| compound | symmetry | theory | result | experimental value |
|---|---|---|---|---|
| Mg1 Sc4 Zr1 | C2/m | DFT-r2SCAN | max. atomic-sphere spin moment ms 0.53 μB | - |
| As3 C3 Cr4 Ta2 | C2/c | DFT-r2SCAN | max. atomic-sphere spin moment ms 2.21 μB; ΔE (lowest non-altermagnetic order minus lowest altermagnetic order) -35 meV per magnetic atom | - |
| YbFe4Sb12 skutterudite | - | DFT-r2SCAN | max. atomic-sphere spin moment ms 1.42 μB; ΔE (lowest non-altermagnetic order minus lowest altermagnetic order) -17 meV per magnetic atom | - |
| Mn17Si2C4 | P21/m | DFT-r2SCAN | max. atomic-sphere spin moment ms 3.85 μB | - |
| Fe1 Hf2 Zr1 | Cmcm | DFT-r2SCAN | max. atomic-sphere spin moment ms 1.64 μB | - |
| As2 Mn1 O6 | P-31m | r2SCAN+U | max. atomic-sphere spin moment ms 4.34 μB | - |
| Co1 Hf1 In1 | Cmcm | DFT-r2SCAN | max. atomic-sphere spin moment ms 0.91 μB | - |
| Ag1 Cd1 F4 | I4/mcm | DFT-r2SCAN | max. atomic-sphere spin moment ms 0.58 μB; ΔE (lowest non-altermagnetic order minus lowest altermagnetic order) -5.2 meV per magnetic atom | - |
| Co1 Mg1 Y1 | P-62m | DFT-r2SCAN | max. atomic-sphere spin moment ms 1.54 μB | - |
| Nb6FeIn | Pm-3 | DFT-r2SCAN | max. atomic-sphere spin moment ms 2.68 μB | - |
| MgV(CO3)2 | R-3 | r2SCAN+U | max. atomic-sphere spin moment ms 2.31 μB | - |
| NaLiNpO4 | Imma | r2SCAN+U | max. atomic-sphere spin moment ms 0.91 μB; ΔE (lowest non-altermagnetic order minus lowest altermagnetic order) -0.5 meV per magnetic atom | - |
| Ti5CoPd4 | Pmm2 | DFT-r2SCAN | max. atomic-sphere spin moment ms 1.45 μB | - |
| Ni3 Pt1 V2 | Pmm2 | DFT-r2SCAN | max. atomic-sphere spin moment ms 0.35 μB | - |
| Cr1 Ni2 | Cmcm | DFT-r2SCAN | max. atomic-sphere spin moment ms 2.34 μB | - |
| As1 La1 Nb1 O1 | P4/nmm | DFT-r2SCAN | max. atomic-sphere spin moment ms 0.16 μB | - |
| TaNi2Se3 | P21/m | r2SCAN+rVV10 | max. atomic-sphere spin moment ms 0.23 μB | - |
| Ag2 Cl9 Ni1 Rb3 | P-3m1 | r2SCAN+U+rVV10 | max. atomic-sphere spin moment ms 1.57 μB | - |
| Fe1 Mg2 P2 Ru1 | Ibam | DFT-r2SCAN | max. atomic-sphere spin moment ms 1.53 μB | - |
| Cs3 Ir1 Li1 O4 | C2/c | DFT-r2SCAN | max. atomic-sphere spin moment ms 1.18 μB; mean spin splitting ⟨ΔEs⟩ of the filled bands (topmost 1 eV) 0.011 eV; average spin splitting within 1 eV above the conduction band minimum 0.017 eV; ΔE (lowest non-altermagnetic order minus lowest altermagnetic order) 0.5 meV per magnetic atom | - |
| Cs1 Gd1 Se2 Te1 Zn1 | Cmcm | r2SCAN+rVV10 | max. atomic-sphere spin moment ms 6.99 μB; ΔE (lowest non-altermagnetic order minus lowest altermagnetic order) -1.5 meV per magnetic atom | - |
| Cr1 O6 Se1 Tl1 | P312 | DFT-r2SCAN | max. atomic-sphere spin moment ms 2.24 μB | - |
| Cu4 Sc3 Ti1 | P4/mmm | DFT-r2SCAN | max. atomic-sphere spin moment ms 0.68 μB | - |
| VIr3Al2 | P4/mmm | DFT-r2SCAN | max. atomic-sphere spin moment ms 0.85 μB | - |
| CrMnP2 | Pmc21 | DFT-r2SCAN | max. atomic-sphere spin moment ms 3.00 μB; mean spin splitting ⟨ΔEs⟩ of the filled bands (topmost 1 eV) 0.083 eV; average spin splitting within 1 eV above the conduction band minimum 0.052 eV; maximum spin polarisation of the current 20 %; ΔE (lowest non-altermagnetic order minus lowest altermagnetic order) 13 meV per magnetic atom | - |
| Co1 Cs1 O2 | Cmce | r2SCAN+U | max. atomic-sphere spin moment ms 2.70 μB; mean spin splitting ⟨ΔEs⟩ of the filled bands (topmost 1 eV) 0.006 eV; average spin splitting within 1 eV above the conduction band minimum 0.002 eV; ΔE (lowest non-altermagnetic order minus lowest altermagnetic order) 0.1 meV per magnetic atom | ordered moment 2.628 μB (for Co, 300 K, neutron powder diffraction) |
| Ba1 Cr1 O6 Sb1 | P312 | r2SCAN+U | max. atomic-sphere spin moment ms 1.02 μB | - |
| ZrCuSiAs-type LaMnAsO | - | DFT-r2SCAN | max. atomic-sphere spin moment ms 3.91 μB | ordered moment 3.34 μB (ZrCuSiAs type, for Mn, neutron scattering) |
| Co4 Ti5 Zn1 | P4/mmm | DFT-r2SCAN | max. atomic-sphere spin moment ms 1.42 μB | - |
| Cs3Bi2NpSe6 | C2/m | r2SCAN+rVV10 | max. atomic-sphere spin moment ms 3.75 μB | - |
| Bi1 Hf1 Ti6 | Amm2 | DFT-r2SCAN | max. atomic-sphere spin moment ms 1.05 μB | - |
| Cu1 F6 Mg1 Ni1 | P4_2nm | r2SCAN+U | max. atomic-sphere spin moment ms 1.74 μB; mean spin splitting ⟨ΔEs⟩ of the filled bands (topmost 1 eV) 0.035 eV; average spin splitting within 1 eV above the conduction band minimum 0.067 eV; ΔE (lowest non-altermagnetic order minus lowest altermagnetic order) 0.2 meV per magnetic atom | - |